Simulation summary

With r2SCAN+rVV10, we obtain for CsK3Se2 [Pmc21] a distance to the next valence band of 0.00 eV.
Calculations on tetragonal Sc5MgCo4 [#123] with r2SCAN yield a reflectance (450 nm) of 51 %, a reflectance (550 nm) of 46 %, a reflectance (633 nm) of 45 % and a reflectance (650 nm) of 45 %.
With r2SCAN, we obtain for Rh2MnGe [P4/mmm] a mean Bader basin volume (Rh) of 16.2 Å³, a mean Bader basin volume (Mn) of 9.9 Å³ and a mean Bader basin volume (Ge) of 13.1 Å³.
Calculations on tetragonal Ba2PdAl7 [#115] with r2SCAN yield a reflectance (450 nm) of 58 %, a reflectance (550 nm) of 60 %, a reflectance (633 nm) of 58 % and a reflectance (650 nm) of 57 %.
Calculations on VCrFeSi [F-43m] with r2SCAN yield a mean Bader charge (V) of 0.89 e, a mean Bader charge (Cr) of 0.18 e, a mean Bader charge (Fe) of -0.55 e and a mean Bader charge (Si) of -0.51 e.
Calculations on monoclinic Y4PtSeS2 [#10] with r2SCAN yield a volume of 23 Å³/atom.
With r2SCAN, we obtain for orthorhombic CaY2Cu2AgIn3 [#38] an electrons per atom (filled shells, Y 4d) of 2.2, a band centre from the Fermi level (filled shells, Y 4d) of -1.98 eV, an electrons per atom (filled shells, Cu 3d) of 9.7, a band centre from the Fermi level (filled shells, Cu 3d) of -3.06 eV, an electrons per atom (filled shells, Ag 4d) of 9.7 and a band centre from the Fermi level (filled shells, Ag 4d) of -5.49 eV.
With r2SCAN, we obtain for CsSbO(OH)4 [P-1] a shear modulus of 10.2 GPa, a Young's modulus of 27.2 GPa, a Poisson ratio of 0.33, a density of 4.08 g/cm³, a hydrostatic bulk modulus of 25.1 GPa and a universal anisotropy index of 1.3.
With r2SCAN, we obtain for monoclinic Fe3Ni2Pt4 [#12] a plasma frequency of 4.85 eV, a rms Fermi velocity of 4.64 ×10⁵ m/s, a resistivity times mean free path of 13.6 ×10⁻¹⁶ Ω m², a lowest plasma frequency of 4.68 eV, a highest plasma frequency of 5.13 eV and a resistivity times mean free path along best axis of 12.0 ×10⁻¹⁶ Ω m².
With r2SCAN, we obtain for monoclinic Zr4Nb2C3Bi3 [#15] a volume of 18 Å³/atom.
With r2SCAN, we obtain for Ca4Pt2N [I4/mmm] a states at the Fermi level of 0.46 per eV per atom.
Calculations on monoclinic GeV2I6 [#12] with r2SCAN+U+rVV10 yield a magnetisation of 0.23 T.
With r2SCAN, we obtain for tetragonal La2NiIr3Sn4 [#115] a quadrupole coupling size (Ni) of 20.4 MHz and a highest NQR line (Ni) of 10.2 MHz.
With r2SCAN, we obtain for trigonal TlInF6 [#163] an electrons per atom (filled shells, In 5p) of 0.5, a band centre from the valence band top (filled shells, In 5p) of -2.13 eV, an electrons per atom (filled shells, F 2p) of 5.6 and a band centre from the valence band top (filled shells, F 2p) of -1.18 eV.
With r2SCAN, we obtain for orthorhombic Cs2LiCuH4 [#70] a mean Bader basin volume (Cs) of 39.7 Å³, a mean Bader basin volume (Li) of 3.6 Å³, a mean Bader basin volume (Cu) of 19.0 Å³ and a mean Bader basin volume (H) of 14.2 Å³.
Calculations on the 237Np Mössbauer spectrum of Rb3Sr2NpTe6 [C2/m] with r2SCAN+rVV10 yield an isomer shift against NpAl2 (Np) of -1 mm/s.
Calculations on C6H12Cl2CuN4O4 [P21/c] with HSE06 yield a calculated band gap of 3.9 eV.
Calculations on C2H3AgN6O2 [P21/c] with r2SCAN+rVV10 yield a volume of 10 Å³/atom. In experiments on C2H3AgN6O2 (P21/c), the volume is 10.10 Å³/atom (100 K, diffraction).
With r2SCAN with spin–orbit coupling, we obtain for hexagonal Co3Ni [#194] an orbital moments (spins along c, Co) of 0.068 μB, an orbital moments (spins along c, Ni) of 0.033 μB, an orbital moments (spins along a, Co) of 0.067 μB and an orbital moments (spins along a, Ni) of 0.032 μB.
Calculations on CaFe4B4 [P42/n] with r2SCAN (remark: metallic, and in good metals electrons carry most of the heat) yield a bulk over shear modulus of 1.25, a longitudinal sound speed of 7.79 km/s, a transverse sound speed of 4.85 km/s, a mean sound speed of 5.34 km/s, a Debye temperature of 725 K and a minimum lattice thermal conductivity of 2.0 W/(m K).
Calculations on cubic Sc3MgO [#221] with r2SCAN (remark: metallic, and in good metals electrons carry most of the heat) yield an electronic thermal conductivity by Wiedemann Franz at 300 K of 26 W/(m K), a bulk over shear modulus of 1.33, a longitudinal sound speed of 7.47 km/s, a transverse sound speed of 4.58 km/s, a mean sound speed of 5.05 km/s, a Debye temperature of 574 K and a minimum lattice thermal conductivity of 1.3 W/(m K).
Calculations on C20H20N2NiO10 [P-1] with r2SCAN+rVV10 yield a nearest neighbours (Ni–O) of 2.00 Å.
With r2SCAN, we obtain for monoclinic Na4PdIn3O8 [#12] a volume of 12 Å³/atom.
With r2SCAN+rVV10 shifted to the HSE06 gap, we obtain for C8H14CuO12 [P21] an onset of direct absorption at 1 per μm of 5.17 eV, a calculated onset above band gap of 0.58 eV, an onset of direct absorption at 10 per μm of 6.00 eV, a direct absorption at 589 nm of 0.00 per μm and an efficiency of an ideal solar cell 0.5 μm thick by direct absorption of 0.0 %.